Simulation summary

We ran r²SCAN on CaZnSnN2 [P21/c, No. 14] and found that its mean atomic volume is 14.7 A^3/atom. We ran r²SCAN on V2AuGe [P4/mmm, No. 123] and found that its mean atomic volume is 15.2 A^3/atom. We ran r²SCAN on Gd [Fm-3m, No. 225] and found that its mean atomic volume is 34.8 A^3/atom. As measured, Gd (P63/mmc) has a volume of 33.10 Å³/atom (diffraction). When GaTa3N6 [R-3] is calculated with r²SCAN, the mean atomic volume is 11.3 A^3/atom. We ran r2SCAN+U on Fe3O4 [P21/m, No. 11] and found that its mean atomic volume is 11.0 A^3/atom. Experimentally, Fe3O4 (Fd-3m) has a volume of 10.51 Å³/atom (14 K, diffraction). We ran r2SCAN+rVV10 on Pb2TiVO6 [I4mm, No. 107] and found that its mean atomic volume is 12.9 A^3/atom. When AuSnF3 [P-1, No. 2] is calculated with r2SCAN+rVV10, the mean atomic volume is 15.8 A^3/atom. We ran r²SCAN on Ba2La4Nb2O13 [P-1, No. 2] and found that its mean atomic volume is 15.5 A^3/atom. We ran r2SCAN+U on HoCdMnScO6 [F-43m] and found that its mean atomic volume is 11.3 A^3/atom. When TlNiInI6 [P-1, No. 2] is calculated with r2SCAN+U, the mean atomic volume is 44.4 A^3/atom. We ran r²SCAN on NaSn [R-3m, No. 166] and found that its mean atomic volume is 29.9 A^3/atom. Experiment gives NaSn (I41/acd) a volume of 29.85 Å³/atom (295 K, diffraction). When SnIr2O6 [P42/mnm, No. 136] is calculated with r2SCAN+rVV10, the mean atomic volume is 11.1 A^3/atom. We ran HSE06 on Cs6CdGe8 [Fmm2, No. 42] and found that its mean atomic volume is 38.6 A^3/atom. When W26S53 [P1, No. 1] is calculated with r2SCAN+D4, the mean atomic volume is 18.9 A^3/atom. We ran r²SCAN on rock-salt YN and found that its mean atomic volume is 14.7 A^3/atom. Measurements on it find a volume of 14.50 Å³/atom (diffraction). We ran r²SCAN on FePO4 [C2221, No. 20] and found that its mean atomic volume is 15.5 A^3/atom. Measurements on FePO4 (P3121) find a volume of 13.62 Å³/atom (173 K, diffraction). We ran r²SCAN on YIn3O3 [P6/mmm] and found that its mean atomic volume is 22.0 A^3/atom. When Li5SiP3 [P21/c, No. 14] is calculated with HSE06, the mean atomic volume is 15.2 A^3/atom. We ran r2SCAN+U+rVV10 on CoSbPO6 [P312, No. 149] and found that its mean atomic volume is 10.1 A^3/atom. We ran r2SCAN+rVV10 on NiCoTe3 [C2/m, No. 12] and found that its mean atomic volume is 21.9 A^3/atom. When Zn2In2S5 [P21/c, No. 14] (ISPIN = 1) is calculated with r2SCAN+rVV10, the mean atomic volume is 22.1 A^3/atom. In experiments on Zn2In2S5 (R3m), the volume is 22.00 Å³/atom (diffraction). We ran r2SCAN+U+rVV10 on BiCoGeO5 [Pbam, No. 55] and found that its mean atomic volume is 11.1 A^3/atom. We ran r2SCAN+U on InAl2TiO6 [P-1, No. 2] and found that its mean atomic volume is 11.5 A^3/atom. When Be4SnS4 [P3m1, No. 156] is calculated with r2SCAN+rVV10, the mean atomic volume is 15.9 A^3/atom. When Al3C2 [P-3, No. 147] is calculated with r²SCAN, the mean atomic volume is 12.1 A^3/atom. We ran r2SCAN+rVV10 on Bi2RuO7 [P21] and found that its mean atomic volume is 14.6 A^3/atom. When Cu22BeAl4 [F-43m, No. 216] is calculated with r²SCAN, the mean atomic volume is 11.8 A^3/atom. We ran r²SCAN on BaAg2Ge2 [I4/mmm] and found that its mean atomic volume is 23.0 A^3/atom. In the lab, BaAg2Ge2 (I4/mmm) shows a volume of 22.42 Å³/atom (diffraction). When Hf27Si5 [P21/m, No. 11] (ISPIN = 1) is calculated with r²SCAN, the mean atomic volume is 20.8 A^3/atom. We ran r2SCAN+rVV10 on InGaSe [C2/m, No. 12] and found that its mean atomic volume is 26.3 A^3/atom. We ran r2SCAN+rVV10 on TiTa4Se2S6 [P63/mmc, No. 194] and found that its mean atomic volume is 18.4 A^3/atom. When Be2Si [Fm-3m, No. 225] is calculated with r2SCAN+rVV10, the mean atomic volume is 12.3 A^3/atom.